Computed values

According to HSE06, NaZnGa3GeTe4 in No. 198 has a calculated smallest direct band-gap energy E_g,dir of 1.38 eV.
At the HSE06 level, CuBS2 in No. 92 shows a calculated smallest direct band-gap energy E_g,dir of 3.29 eV. In the lab, CuBS2 (I-42d) shows an optical gap of 3.61 eV (at an unstated temperature, by diffuse reflectance, on a powder).